Calculated properties

| crystal | space group | case | measured | theory | remark | result |
|---|---|---|---|---|---|---|
| C-type Lu2Si2O7 | - | substitutional hydrogen on the oxygen site (site 3 of 3), site fraction 1/28 | undoped Lu2Si2O7 (C2/m): optical gap = 7.15 eV (10 K, exciton peak in synchrotron VUV luminescence excitation) | HSE06 | - | calculated widest gap near the Fermi level 3.642 eV; calculated gap between filled and empty levels 2.053 eV; net spin moment of the cell 1 μB; largest spin moment on one atom 0.097 μB |
| Fe4Co3PtNi2 intermetallic | P4mm | - | - | MACE-MPA-0 (machine-learned potential) | - | bulk modulus 191 GPa |
| SrAg4Ge2 | Cmmm | - | - | PBEsol | - | bulk modulus 79 GPa |
| Tl3AsSeS2 | Cm | - | - | r2SCAN | - | hole mass (harmonic mean over directions) 0.683 m_e |
| InAlTe3 (indium aluminum telluride) | P21/c | (010)-oriented surface, film thickness 12.2 Å | - | PBEsol+D3(BJ) | - | calculated smallest direct gap 0.909 eV |
| Ti3Nb2C2N3 | I4/mmm | substitutional oxygen on the nitrogen site (next to 2 Nb and 4 Ti), site fraction 1/15 | - | HSE06 | doubtful: it includes the strain energy of another functional's geometry | substitution energy -1.82 eV |
| Cs4Pb2Cl4IBr3 | Amm2 | - | - | PET-MAD-S 1.6 (machine-learned potential) | - | energy of formation -1.83 eV per atom |
| TaB2 | P-3m1 | Ga substituting for Ta, 1 in 18 | - | r2SCAN | - | lattice constant a 3.079 Å; lattice constant c 3.339 Å; mean distance from the doped site to its 12 nearest neighbours 2.428 Å; change in volume per atom 0.247 % |
| Y8CSe3S4 | R-3m | neutral selenium vacancy defect, 32-atom host supercell | - | PBEsol | - | density of states within about 0.4 eV of the Fermi level 0.356 states/eV per atom |
| BSi2P | I-42d | - | - | PBEsol | - | bulk modulus 124 GPa |
| LaCo intermetallic | P63/mmc | - | - | PBEsol | - | density of states within about 0.4 eV of the Fermi level 0.828 states/eV per atom; spin polarisation near the Fermi level -4.55 %; largest spin moment on one atom 0.704 μB |
| BaCa2MgSnSiO8 | P3 | - | - | HSE06+BSE | - | binding energy of the lowest direct exciton 0.815 eV; energy of the lowest bright exciton 4.268 eV; refractive index at 589 nm with excitons 1.944 |
| WMo4N5 | P-6m2 | C substituting for N (site 3 of 3), 1 in 20 | - | HSE06 | - | density of states within about 0.4 eV of the Fermi level 0.437 states/eV per atom |
| AuCu intermetallic | I41/amd | - | AuCu (P4/mmm): volume = 14.39 Å³/atom (diffraction) | r2SCAN+D3(BJ)-ATM | - | volume 14.5 Å³ per atom |
| SrCa2Zn5Ga4 | C2 | - | - | PET-OMat-S (machine-learned potential) | - | shear modulus (Hill average) 27.99 GPa; Young's modulus (Hill average) 70.08 GPa; highest zone-centre vibration of the computed cell 202.5 cm⁻¹; energy of mixing from SrCa2Zn9 and SrCa2Ga9 in the R-3m structure -26.13 meV/atom; Poisson's ratio (Hill average) 0.252; longitudinal speed of sound in a polycrystal 3.994 km/s |
| MgYPt4Al2 intermetallic | - | (11-20) thin film, approximately 9 Å thick, indexed in the ordered unit cell, with Cd on the outermost Mg sites | - | PBEsol | - | mean distance to the nearest neighbour 2.588 Å; height between the outermost atoms 8.092 Å; distance from a replaced site to the nearest atom of the rest of the film 2.678 Å |
| Ti2V2W3 intermetallic | R-3m | (10-11)-oriented surface, film thickness 3.7 Å | - | r2SCAN | - | density of states within about 0.2 eV of the Fermi level 1.642 states/eV per atom |
| SrNiSiN | P4/nmm | (100) surface, 3.7 Å film | - | r2SCAN | - | work function 2.65 eV |
| B2 ThSe | - | - | - | r2SCAN+SOC | - | density of states within about 0.2 eV of the Fermi level 0.409 states/eV per atom; mean Fermi velocity 6.630 10⁵ m/s |
| Pd2Ge | P31m | Pt substituting for Ge (site 2 of 2), 1 in 9 | - | r2SCAN | - | lattice constant a 6.704 Å; lattice constant c 3.517 Å; mean distance from the doped site to its 9 nearest neighbours 2.732 Å; change in volume per atom 1.054 % |
| Ge2AlTaO6 | R3 | - | - | r2SCAN+rVV10 | - | hole mass (harmonic mean over directions) 0.587 m_e |
| Hf2MoPd intermetallic | Fm-3m | (110)-oriented surface, film thickness 11.5 Å | - | mTASK | - | density of states within about 0.2 eV of the Fermi level 0.627 states/eV per atom |
| Mg3RhAg intermetallic | Cmcm | - | - | PBEsol | - | density of states within about 0.4 eV of the Fermi level 0.391 states/eV per atom |
| Hf4Bi7Sb (hafnium bismuth antimonide) | I-42m | - | - | HSE12s+SOC | - | energy of mixing from HfSb2 and HfBi2 in the P4/nmm structure -3.590 meV/atom |